Computed values

crystal; space group; system; functional; remark; result; expt.
NaMnF4; Cmmm, No. 65; -; PW91; -; largest spin moment on one atom 3.642 μB; NaMnF4 (P21/c): ordered moment 3.52 μB (for Mn, 4 K, neutron powder diffraction)
Pb5SSeTe3; I4mm; +1.6% uniaxial strain along [001], other dimensions held; DFT-PBE; -; calculated band gap 0.6 eV; -
C15 HfV2; Fd-3m, No. 227; -; DFT-PBE; -; calculated band gap 0.0 eV; band gap 0 eV (C15 Laves (MgCu2 type), a metal, no gap)
TaSi4CGe4; R3m, No. 160; -; PET-MAD-S 1.6 (machine-learned potential); -; lowest optical phonon at the zone centre (negative if imaginary) 42.37 cm⁻¹; -
W3VSi8; P2/m, No. 10; -; RPBE; -; density of states within about 0.4 eV of the Fermi level 0.243 states/eV per atom; -
Pb2ZrTiO6 (PZT 50/50); P4/mmm, No. 123; at 5 GPa, started as Cmmm; revTPSS; -; enthalpy relative to the P4/mmm structure 0.000 meV/atom; -
Pb2BiNbO6; P4/mmm, No. 123; -; MACE-MPA-0 (machine-learned potential); -; lowest optical phonon at the zone centre (negative if imaginary) -265.2 cm⁻¹; -
NaCrO2 (sodium chromite); C2/m, No. 12; at 4.5 GPa; WC; -; largest spin moment on one atom 2.707 μB; -
Nb3VSe8; P3m1; -; PBE+D3(BJ); -; volume 20 Å³/atom; -
ordered Al1.5Ga0.5O3; Cm, No. 8; -; DFT-r2SCAN; without LO-TO splitting; highest zone-center phonon frequency 823 cm-1; -
ordered Ge0.3Si0.7; R3m, No. 160; -; MACE-MPA-0 (machine-learned potential); -; bulk modulus 83 GPa; -
YSc2AlN4; Cccm, No. 66; -; DFT-PBEsol; doubtful: it includes the strain energy of another functional's geometry; energy relative to the I4/mmm order 21.49 meV/atom; -
HfTiSi2; P21/m; -1.6% uniaxial strain along [001]; DFT-PBEsol; -; volume 16 Å³/atom; -
Sc2CN; R-3m, No. 166; -; PET-OMat-S (machine-learned potential); -; formation energy -1.1 eV/atom; -
CoNiSi4; R-3m, No. 166; +0.5% uniaxial strain along [1-100]; DFT-PBEsol; -; "lattice constant c 37.02 Å; density 5.015 g/cm³; mean distance to the nearest neighbour 2.281 Å; shortest distance from Ni to its first shell of neighbours 2.301 Å; longest distance from Ni to its first shell of neighbours 2.391 Å; mean transverse strain -0.142 %"; -
HfZrNb2O8; Amm2, No. 38; +2% biaxial strain in the (001) plane; DFT-PBEsol; -; "energy relative to the unstrained cell 15.15 meV/atom; mean in-plane stress, positive in tension 11.44 GPa"; -